First-principles data

Task: estimate the SevenNet-l3i5 (machine-learned potential) result for SrIr2In2 [I4/mmm].
Answer: K_0 87 GPa

Task: estimate the r²SCAN+SOC result for Ag2Al (010) [P2_1/m] (10.4 Å thick film) (remark: doubtful: it includes the strain energy of another functional's geometry).
Answer: surface energy per unit area 1.0 J m⁻²

Q: What does PBEsol give for the neutral Fe vacancy (VFe) in A-site-ordered perovskite YFe4Cu3O12 (40-atom simulation cell)?
A: The density of states within about 0.4 eV of the Fermi energy is 0.508 states/eV per atom, the spin polarisation of the electronic states near the Fermi level is -34.87 %, the total spin magnetic moment of the cell is 11.97 μ_B and the maximum site-projected spin moment is 1.567 μ_B.

Task: estimate the HSE06 result for Cd2HgSe2Te (010) [Cm] (8.8 Å thick film).
Answer: mean NN distance 2.637 Å, slab thickness between the outermost nuclei 7.380 Å and min. internuclear distance 2.590 Å

Q: What does HSE06 give for Ge replacing Ga (GeGa) in Mg9InGa2 [P4/mmm] (site fraction 1/8)?
A: The ΔE_sub is 0.0 eV.

Task: estimate the PET-MAD-S 1.6 (machine-learned potential) result for LiNi2Si [Fm-3m].
Answer: cell volume per atom 10 Å^3/atom

Task: estimate the DD-r²SCANH result for LaAuS2 [Pc].
Answer: calculated largest E_g near the Fermi energy 3.063 eV and calculated E_gap (HOMO-LUMO) 3.063 eV

Q: What does r²SCAN+D3(BJ) give for tellurantimony (antimony tritelluride)?
A: The a-axis lattice constant is 4.282 Å and the cell length c is 30.90 Å.
Experiment gives Sb2Te3 (R-3m) a = 4.267, c = 30.451 Å (Bi2Te3-type rhombohedral, 300 K, hexagonal setting, neutron powder diffraction).

Q: What does PBEsol give for SrNi5P2 (100) [Immm] (9.1 Å thick film)?
A: The density of states within about 0.2 eV of the Fermi energy is 0.688 states/eV per atom.

Task: estimate the HISS result for a sheet of ThOPo [P4/nmm] (2-layer).
Answer: calculated lowest direct bandgap 1.545 eV and harmonic average of the effective mass of holes over crystal directions 0.240 mₑ

Q: What does PET-MAD-S 1.6 (machine-learned potential) give for Si8CGe7 [Pm]?
A: The Hill shear modulus is 53.61 GPa, the E_VRH is 133.1 GPa, the Voigt-Reuss-Hill Poisson ratio ν_VRH is 0.241 and the H_V (empirical estimate) is 8.095 GPa.

Q: What does PBEsol+D3(BJ) give for a sheet of LiO2Cl [P42/ncm] (1 layer)?
A: The electron affinity χ is 0.6 eV.